DFT results

| Compound | Symmetry | System | Functional | Remark | Result | expt. |
|---|---|---|---|---|---|---|
| NaAlS2 | I41/amd | - | PBE | - | computed band gap 2.13 eV | - |
| Ba3Co8B6 | Fmmm | - | PBE | - | volume 12.6 Å³/atom | - |
| ordered Mg0.25Cd0.75S0.5Se0.5 | P3m1 | - | LDA | - | electron effective mass 0.10 m_e | - |
| Ba2SrTi3O9 | Cmmm | +1% biaxial strain in the (001) plane | r2SCAN | - | volume 12.7 Å³/atom | - |
| ZrVN2 | P-6m2 | - | PET-OMat-S (machine-learned potential) | - | shear modulus (Hill average) 113.0 GPa; Young's modulus (Hill average) 294.8 GPa; elastic constant C11 426.2 GPa; elastic constant C12 142.9 GPa; elastic constant C13 156.2 GPa; elastic constant C33 514.1 GPa | - |
| Mg2Na2CTe | Pmm2 | - | PBEsol | - | lattice constant a 4.163 Å; lattice constant b 4.719 Å; lattice constant c 7.329 Å; density 2.701 g/cm³; mean distance to the nearest neighbour 2.505 Å | - |
| ordered GaAs0.25Sb0.75 | Amm2 | - | HSE06 | doubtful: the gap is so narrow that the bands may be crossed or inverted | computed band gap 0.06 eV | GaAs0.25Sb0.75 (alloy, F-43m): band gap 0.68 eV (polycrystal, 300 K, optical) |
| MgSiAs2 | Pna2_1 | - | PBEsol | - | density 3.574 g/cm³; mean distance to the nearest neighbour 2.412 Å; lattice constant a 6.838 Å; lattice constant b 8.331 Å; lattice constant c 6.597 Å; mean distance from the As site to its 4 nearest neighbours 2.489 Å | - |
| ZnBeS2 | P3m1 | under biaxial strain of +3% in the (0001) plane, other dimensions fixed | PBE | - | energy relative to the unstrained cell 16.17 meV/atom; mean in-plane stress, positive in tension 4.870 GPa | - |
| ordered In0.5Al0.5N | R-3m | - | PBEsol | - | volume 10.4 Å³/atom | - |
| BiTe | P-3m1 | +0.8% (0001) biaxial strain | PBE+D3(BJ) | - | volume 33.9 Å³/atom | unstrained BiTe (P-3m1): volume 33.94 Å³/atom (diffraction) |
| Hf2ZrV | Imm2 | +1% biaxial strain in the (001) plane | PBE | - | magnetic moment 0.53 μB/atom | - |